Experiment gives MgZnO2 (alloy, P63mc) a band gap of 4.5 eV (film). According to HISS, the (100) surface of MgZnO2 (space group P4/nmm) (6.0 Å film) has a theoretical lowest direct bandgap of 3.187 eV. According to r2SCAN+D3(BJ)-ATM, the (11-20) surface of In2Al2BAs5 (space group R3m) (4.0 Å film) has a CBM depth below vacuum of 3.70 eV. As measured, bulk Li2O (Fm-3m) has a band gap of 8.0 eV. At the HISS level, a (001)-oriented surface of Li₂O (lithia) (space group P4₂/mnm, no. 136) (4.6 Å thick) shows a theoretical bandgap energy of 4.61 eV. At the PET-MAD-S 1.6 (machine-learned potential) level, a (112̄0)-oriented surface of Pb₂SnS₂Te (space group P3̄m1, no. 164) (8.5 Å thick) shows a specific surface energy of 0.17 J/m². According to HSE, N at the S position (8-fold site) in Rb₆HgS₄ (space group P6₃mc, no. 186) (1 out of 16) has a theoretical maximum bandgap in the neighbourhood of the Fermi energy of 1.960 eV, a theoretical energy gap between occupied and unoccupied states of 1.960 eV, a total magnetization of the cell of 1 μ_B and a maximum spin magnetic moment on a single atom of 0.810 μ_B. At the optPBE-vdW level, a (010)-oriented surface of Ti₂VSi₂Ge (space group Cmmm, no. 65) (12.8 Å thick) (remark: doubtful: it includes the strain energy of another functional's geometry) shows a specific surface energy of 1.10 J/m². According to HISS, a (101̄0)-oriented surface of Ca₂Cu₃Ga (space group P6₃/mmc, no. 194) (13.8 Å thick) has a theoretical bandgap energy of 0.00 eV. According to r2SCAN+rVV10, a 2D sheet of ZnS₂C₂O₆F₆ (space group R3̄, no. 148) (2 ML) has an ionization energy of 8.17 eV. According to HSE, the (110) surface of Sc4AuGa3 (space group P4/mmm) (9.4 Å film) has a theoretical bandgap energy of 0.00 eV. At the GGA-PBEsol level, TiVO3 (space group R3c) (remark: not the ground state) shows a maximum spin magnetic moment on a single atom of 1.093 μ_B. According to HSEsol, a (100)-oriented surface of In₂AlNP₂ (space group Imm2, no. 44) (9.4 Å thick) has a theoretical bandgap energy of 1.44 eV. At the GGA-PBEsol level, the (100) surface of YTiGe (space group I4/mmm) (8.0 Å film) shows a work function Φ of 3.55 eV.